Ni1 Pd1 (space group R-3m, no. 166) (starting from the CuPt-type structure) was studied in MEAM (force field), where its volume equals 13.2 Å³ per atom.
Within PBE+D2, C2 Fe1 Li1 O6 (space group R32, no. 155) is found to have a largest spin moment on one atom of 3.841 μB.
In3AlGa2As6 (space group P31m) was studied in PET-OMat-S (machine-learned potential), where its shear modulus (Hill average) equals 29.52 GPa, its Young's modulus (Hill average) equals 74.35 GPa, its elastic constant C11 equals 92.29 GPa, its elastic constant C12 equals 36.32 GPa, its elastic constant C13 equals 23.41 GPa and its elastic constant C33 equals 112.6 GPa.
MnFe2Co (space group Cmmm) (+4.5% biaxial strain in the (100) plane) was studied in PBEsol, where its density of states within about 0.2 eV of the Fermi level equals 1.143 states/eV per atom, its mean Fermi velocity equals 2.536 10⁵ m/s, its spin polarisation near the Fermi level equals 16.21 %, its largest spin moment on one atom equals 2.426 μB and its mean in-plane stress, positive in tension equals 12.48 GPa.
Nb3MoCo12 (space group P4/mmm) was studied in PBE, where its formation energy equals -0.14 eV per atom.
Ca3 O4 Zn1 (space group Pmm2, no. 25) was studied in SevenNet-l3i5 (machine-learned potential), where its formation energy equals -2.47 eV per atom.
Within PBE, ordered Ge1.5Si1.5N4 (space group Pm, no. 6) (+1.5% equibiaxial strain in (100), other strain components zero) is found to have an energy relative to the unstrained cell of 7.537 meV/atom and a mean in-plane stress, positive in tension of 6.872 GPa.
Within PBEsol, rock-salt lanthanum mononitride (space group Fm-3m, no. 225) ((001) plane strained biaxially by +2%) is found to have a volume of 18.6 Å³ per atom. In the lab, unstrained LaN (Fm-3m) shows a volume of 18.50 Å³/atom (diffraction).
Within r²SCAN+D4, La2O3 (space group P-3m1) (+2.4% biaxial strain in the (10-10) plane) is found to have a lowest optical phonon at the zone centre (negative if imaginary) of 98.94 cm⁻¹.
Co2ZrV2 (space group I4/mmm) was studied in PBEsol (remark: without LO-TO splitting), where its highest zone-center phonon frequency equals 316 cm⁻¹.
WO3 (tungstic oxide) (space group Cmcm, no. 63) (-2% uniaxial strain parallel to [100]) was studied in r²SCAN, where its calculated band gap equals 1.62 eV. When unstrained WO3 (P21/c) is measured, the band gap is 2.76 eV.
Hf1 S4 Sn1 (space group P-4m2, no. 115) was studied in PET-OMat-S (machine-learned potential) (remark: without LO-TO splitting), where its highest zone-center phonon frequency equals 371 cm⁻¹.